Computed values

Crystal  Symmetry  expt.  Theory  Result
C12H8CdI2N4O  P21  -  r2SCAN+rVV10 shifted to the HSE06 gap  RI at 589 nm (vibration direction 3° from a) 1.75; refractive index n_b at 589 nm 1.94; refractive index n for 589 nm light polarised almost normal to the a–b plane 2.13
K2NaNiF6  I4/mmm  -  r2SCAN+U shifted to the HSE06 gap  n_⊥c (λ = 589 nm) 1.50; refractive index n in the crystallographic c direction at λ = 589 nm 1.57
TeO2  Fdd2  TeO2 (P41212): refractive index 2.204 (for light of 1,060 nm polarised in the basal plane); TeO2 (paratellurite, P41212): refractive index 2.43 (single crystal, at 589.3 nm, along c)  r2SCAN shifted to the HSE06 gap  index of refraction along a at a wavelength of 589 nm 2.18; refractive index n_b at 589 nm 2.29; refractive index n in the crystallographic c direction at λ = 589 nm 1.94
C14H28CoN2O12  P-1  -  r2SCAN+U+rVV10 shifted to the HSE06 gap  589 nm refractive index along an indicatrix axis inclined at 41° to b 1.50; RI at 589 nm (vibration direction 30° from a) 1.75; n at 589 nm along the indicatrix axis 21° from the crystallographic c axis 1.81
AgHg3F7  C2/m  -  r2SCAN shifted to the HSE06 gap  n at 589 nm along the indicatrix axis 15° from the crystallographic c axis 1.78; RI at 589 nm (vibration direction 47° from a) 1.79; refractive index n_b at 589 nm 1.85
La2ONCl  C2/m  -  r2SCAN shifted to the HSE06 gap  n at 589 nm along the indicatrix axis 13° from the crystallographic c axis 2.07; refractive index n_b at 589 nm 2.21; RI at 589 nm (vibration direction 52° from a) 2.25
HgHfGeO5  C2/c  -  r2SCAN shifted to the HSE06 gap  RI at 589 nm (vibration direction 23° from a) 1.91; n at 589 nm along the indicatrix axis 50° from the crystallographic c axis 1.94; refractive index n_b at 589 nm 2.08
Na3Ce2PrS6  C2/m  -  r2SCAN shifted to the HSE06 gap  refractive index along c* at a wavelength of 589 nm 2.05; refractive index n_b at 589 nm 2.18; index of refraction along a at a wavelength of 589 nm 2.18
HgGeAsBr  P3m1  -  r2SCAN+rVV10 shifted to the HSE06 gap  n_⊥c (λ = 589 nm) 3.48; refractive index n in the crystallographic c direction at λ = 589 nm 3.73
KPrSeS  R3m  -  r2SCAN+rVV10 shifted to the HSE06 gap  n_⊥c (λ = 589 nm) 2.43; refractive index n in the crystallographic c direction at λ = 589 nm 2.26
C30H40Br2O2S2  P-1  -  r2SCAN+rVV10 shifted to the HSE06 gap  RI at 589 nm (vibration direction 23° from a) 1.68; n at 589 nm along the indicatrix axis 22° from the crystallographic c axis 1.77; 589 nm refractive index along an indicatrix axis inclined at 18° to b 1.89
Pr6Ti2O6S7  P21/m  -  r2SCAN shifted to the HSE06 gap  RI at 589 nm (vibration direction 22° from a) 2.64; refractive index n_b at 589 nm 2.67; n at 589 nm along the indicatrix axis 29° from the crystallographic c axis 2.81